r2SCAN+rVV10 run on ordered InP0.625As0.375 [Pm] finished: reciprocal of the direction-averaged inverse hole effective mass = 0.108 m_0
DFT-PBE run on BaCoSnTe4 [I-4] finished: density = 5.417 g/cm3, average nearest-neighbor distance = 2.780 Å, lattice parameter along the a axis = 8.789 Å, c lattice constant = 6.550 Å, mean distance between the tellurium site and the 2 closest atoms = 2.712 Å
DFT-PBE run on Al4CoCuNi2 [Pmmm], +2% uniaxial deformation along [010], cell otherwise fixed finished: electronic DOS in a window of about ±0.2 eV centered on the Fermi energy = 0.472 states/eV per atom
DFT-PBEsol run on ordered Hf0.5Ti0.5O2 [R-3m] finished: reciprocal of the direction-averaged inverse hole effective mass = 0.644 m_0
DFT-PBE run on ordered Ga0.5Al0.5BAs2 [Pmm2] finished: electronic DOS in a window of about ±0.2 eV centered on the Fermi energy = 0.304 states/eV per atom
vdW-DF-cx run on AlCo2Fe [Fm-3m], +0.5% axial strain in the [001] direction (remark: doubtful) finished: electronic DOS in a window of about ±0.2 eV centered on the Fermi energy = 0.276 states/eV per atom, electron spin polarization in an energy window around EF = 60.44 %
SevenNet-0 (machine-learned potential) run on ordered Cs0.5K0.5Os2O6 [I-4m2] (remark: doubtful) finished: ΔHf = -1.23 eV atom⁻¹
DFT-PBE run on ordered Ga0.75Al0.25P0.5Sb0.5 [I2_12_12_1] finished: ΔHf = -0.24 eV atom⁻¹
PET-OMat-S (machine-learned potential) run on Mg4Sb4SrYb [P2/m] finished: G_VRH = 19.94 GPa, E_Hill = 51.65 GPa, Poisson's ratio νH in the Hill approximation = 0.295, longitudinal sound speed in the polycrystalline material = 3.750 km/s, transverse acoustic velocity vT in polycrystalline form = 2.021 km/s, elastic Debye temperature θD = 219.3 K
DFT (LDA) run on CaLaMoO6Tl [F-43m] finished: reciprocal of the direction-averaged inverse hole effective mass = 1.041 m_0
MACE-MPA-0 (machine-learned potential) run on AgCu2Sn [Pmm2] finished: bulk elastic modulus = 87 GPa
DFT-r2SCAN run on HfCoNiSi2 [I-4m2], +3% uniaxial strain along [001] finished: magnetic moment per atom = 0.22 μB/atom
DFT-PBEsol run on Cu2FCl [P4/mmm], at 2 GPa finished: lattice parameter along the a axis = 3.421 Å, c lattice constant = 4.456 Å, density = 5.782 g/cm3, average nearest-neighbor distance = 2.228 Å, shortest F nearest-neighbour distance = 2.228 Å, longest F bond length in the first coordination shell = 2.419 Å
DFT-PBEsol run on elemental iron [Fm-3m] finished: density = 9.383 g/cm3, average nearest-neighbor distance = 2.409 Å, lattice parameter along the a axis = 3.407 Å, mean distance between the iron site and the 12 closest atoms = 2.409 Å [lab value: a = 3.59 Å (γ, fcc); Fe (Im-3m): density 7897 kg/m³ (293 K, pure)]
DFT-r2SCAN run on AlAsGa3N2P [Cm] (remark: doubtful) finished: electronic DOS in a window of about ±0.2 eV centered on the Fermi energy = 0.055 states/eV per atom
GW (G₀W₀@PBE) run on LaO6Sc2Y [Cm], +2.25% axial strain in the [100] direction finished: calculated direct band gap = 5.080 eV
DFT-PBEsol run on MoRu [P-6m2], biaxial ε∥ = +1.2%, (0001) plane finished: lattice parameter along the a axis = 2.772 Å, c lattice constant = 4.367 Å, density = 11.26 g/cm3, average nearest-neighbor distance = 2.707 Å, shortest Ru nearest-neighbour distance = 2.707 Å, longest Ru bond length in the first coordination shell = 2.772 Å
PET-OMat-S (machine-learned potential) run on CHf4N3 [Cmmm], -0.75% axial strain in the [010] direction finished: strain energy = 1.042 meV per atom, tension-positive uniaxial stress = -3.721 GPa
DFT-r2SCAN run on HfZr3O8 [I-42m], +1.5% biaxial strain in the (110) plane finished: average electron effective mass = 0.89 m_0
PBEsol+D3(BJ) run on gallium(III) arsenide finished: mean atomic volume = 22.5 Å3/atom [lab value: volume 22.59 Å³/atom (diffraction)]
rSCAN run on TiMoGe2 [P-6m2], +2.4% biaxial strain in the (0001) plane finished: calculated band gap = 0.00 eV
DFT-PBEsol run on LaLi6Sc [R-3m] finished: density = 2.084 g/cm3, average nearest-neighbor distance = 2.881 Å, lattice parameter along the a axis = 5.084 Å, c lattice constant = 24.08 Å, mean distance between the lanthanum site and the 8 closest atoms = 3.142 Å
HSE06+D3(BJ) run on CdF3HMg [Cmcm], biaxial ε∥ = +1.5%, (001) plane finished: calculated band gap = 5.95 eV
DFT-PBE run on CGe3 [P3m1], +1.6% biaxial strain in (0001), no Poisson relaxation finished: electronic DOS in a window of about ±0.2 eV centered on the Fermi energy = 0.177 states/eV per atom, strain energy = 5.111 meV per atom, mean biaxial stress (tension positive) = 2.931 GPa